First-principles data

Formula & Space group & System & Theory & Remark & Result & lab value \\
\hline
Cs2CuAuBr6 & I4/mmm & - & DFT-PBEsol & doubtful & static relative permittivity 18.0 & - \\
Zr3C2 & P-3m1 & - & rev-vdW-DF2 & - & atomic volume 15.5 Å³/atom & - \\
V2Co2SiGe & P-4m2 & - & RPA@r2SCAN & - & alloy formation enthalpy from the F-43m parent compounds VCoGe and VCoSi -0.038 meV per atom & - \\
In2AlSbAs2 & Cm & - & DFT (r2SCAN) & - & mass per unit volume 5.131 g cm⁻³; mean nearest-neighbour (NN) spacing 2.565 Å; lattice parameter a 14.32 Å; b-axis lattice constant 4.309 Å; c 6.108 Å; cell angle beta (conventional cell) 114.9 ° & - \\
Sc3VP4 & P3m1 & - & DFT-PBEsol & without LO-TO splitting & top zone-centre optical mode 376 cm⁻¹ & - \\
FeAsO4 & I41md & - & DFT (r2SCAN) & doubtful: the cell isn't fully relaxed & net spin moment 0.82 μ_B/atom & - \\
delafossite AgInO2 & - & - & OFR2 & - & atomic volume 14.7 Å³/atom & volume = 14.63 Å³/atom (diffraction) \\
TiNbMoPt & F-43m & on the lattice of TiNbMoCo & DFT (LDA) & - & average DOS within approximately ±0.2 eV of the Fermi level 0.896 states/eV per atom; ⟨v_F⟩ 3.551 10⁵ m/s & - \\
MgCN2 & P63/mmc & - & hybrid DFT (HSE06) & - & computed E_g (direct) 5.421 eV & - \\
Ba3Ti2O7 & Fmm2 & uniaxial strain ∥ [010]: -2.25% & RS-DDH+SOC & - & computed energy band gap 4.41 eV & - \\
In5Sb3As2 & C2 & - & hybrid DFT (HSE06) & doubtful: the gap is so narrow that the bands may be inverted & harmonic average of the effective mass of holes over crystal directions 0.046 m_0 & - \\
Ba3Ca2Bi2O2 & P-4m2 & in the Sr3Ca2Bi2O2 lattice & DFT (r2SCAN) & without LO-TO splitting & top zone-centre optical mode 388 cm⁻¹ & - \\
PbCd3Zn2Se6 & Cm & - & PET-OMat-S (machine-learned potential) & - & VRH shear modulus G 14.20 GPa; Young's modulus (Voigt–Reuss–Hill average) 37.62 GPa; isotropic Poisson ratio (VRH) 0.325; v_L (polycrystal) 3.117 km/s; transverse wave speed c_T in a polycrystalline solid 1.587 km/s; Debye temperature from elastic constants 173.9 K & - \\
Nb2IrPt5 & I4/mmm & uniaxial strain ∥ [100]: -2% & BEEF-vdW & - & computed energy band gap 0.00 eV & - \\
Cu2VTeS3 & Cm & +1.5% isotropic strain within the (001) plane & r2SCAN+D3(BJ) & - & lowest Γ-point phonon frequency excluding acoustic modes (imaginary reported as negative) 78.22 cm⁻¹ & - \\
VRh2Ni & P4/mmm & - & GAM & - & average DOS within approximately ±0.2 eV of the Fermi level 1.045 states/eV per atom; ⟨v_F⟩ 2.386 10⁵ m/s & - \\
MoRu2RhAl2 & P4mm & - & DFT-PBEsol & - & ρλ perpendicular to the c-axis 7.113 10⁻¹⁶ Ω m²; ρ × λ parallel to the c axis 36.72 10⁻¹⁶ Ω m²; isotropic Poisson ratio (VRH) 0.300; v_L (polycrystal) 6.505 km/s; transverse wave speed c_T in a polycrystalline solid 3.478 km/s; Debye temperature from elastic constants 485.4 K & - \\
BaPdPt2O6 & Cmmm & on the lattice of SrPdPt2O6 & optB88-vdW & - & average DOS within approximately ±0.2 eV of the Fermi level 0.253 states/eV per atom & - \\
CsGaNH & P3m1 & - & PET-OMat-S (machine-learned potential) & - & C44 31.58 GPa; isotropic Poisson ratio (VRH) 0.211; v_L (polycrystal) 4.612 km/s; transverse wave speed c_T in a polycrystalline solid 2.790 km/s; Debye temperature from elastic constants 357.2 K & - \\
KSnH & P21/m & - & DFT-PBEsol & - & lowest Γ-point phonon frequency excluding acoustic modes (imaginary reported as negative) 72.00 cm⁻¹ & - \\
Mn2RhIn & F-43m & in the Mn2CoIn lattice & hybrid DFT (HSE06) & - & computed energy band gap 0.00 eV & - \\
NaAgF2 & P63/mmc & - & PBEsol+D3(BJ) & doubtful: it includes the strain energy of another functional's geometry & ΔH_f -1.79 eV per atom & - \\
Be3ZnSe4 & P-43m & - & DFT (r2SCAN) & - & lattice parameter a 5.296 Å; mass per unit volume 4.564 g cm⁻³; mean nearest-neighbour (NN) spacing 2.277 Å; shortest bond length from Be to its first coordination sphere 2.259 Å; maximum first-shell Be–neighbour separation r_max 2.259 Å & - \\
In3GaSb4 & R-3m & - & hybrid DFT (HSE06) & - & average DOS within approximately ±0.2 eV of the Fermi level 0.525 states/eV per atom & - \\